Q: What does r2SCAN+rVV10, from the elastic constants give for KBeGaAs2 (I-4m2, #119)?
A: The longitudinal sound speed of a polycrystal is 4.06 km/s, the shear sound speed of a polycrystal is 2.25 km/s and the Debye temperature from the elastic constants is 255 K.

Task: estimate the r2SCAN+rVV10, from the elastic constants result for W2KrTe4 (P-3m1).
Answer: longitudinal sound speed of a polycrystal 2.58 km/s, shear sound speed of a polycrystal 1.50 km/s and Debye temperature from the elastic constants 136 K

Task: estimate the PBE, from the elastic constants result for LiScZn2Si2 (P-3m1).
Answer: longitudinal sound speed of a polycrystal 5.82 km/s, shear sound speed of a polycrystal 3.45 km/s and Debye temperature from the elastic constants 447 K

When La2Zr2O7 (Fd-3m) is measured, the longitudinal speed of sound is 6.371 km/s (polycrystal, 98.75% dense, ultrasonic reflection) and the transverse speed of sound is 3.72 km/s (polycrystal, 98.75% dense, ultrasonic reflection).
Q: What does r2SCAN, from the elastic constants give for pyrochlore lanthanum zirconate?
A: The longitudinal sound speed of a polycrystal is 6.93 km/s, the shear sound speed of a polycrystal is 3.86 km/s and the Debye temperature from the elastic constants is 526 K.

Q: What does r2SCAN+rVV10, from the elastic constants give for Cs2KZn3As3 (P-62m, #189)?
A: The longitudinal sound speed of a polycrystal is 3.77 km/s, the shear sound speed of a polycrystal is 2.20 km/s and the Debye temperature from the elastic constants is 230 K.

Q: What does PBE, from the elastic constants give for PaUV (P63/mmc, #194)?
A: The longitudinal sound speed of a polycrystal is 4.23 km/s, the shear sound speed of a polycrystal is 2.60 km/s and the Debye temperature from the elastic constants is 318 K.

Q: What does r2SCAN, from the elastic constants give for TiCu3 (Pmmn)?
A: The longitudinal sound speed of a polycrystal is 5.48 km/s, the shear sound speed of a polycrystal is 2.72 km/s and the Debye temperature from the elastic constants is 386 K.

Q: What does PBE, from the elastic constants give for VMoCo2 (Fm-3m, #225)?
A: The longitudinal sound speed of a polycrystal is 5.76 km/s, the shear sound speed of a polycrystal is 2.42 km/s and the Debye temperature from the elastic constants is 325 K.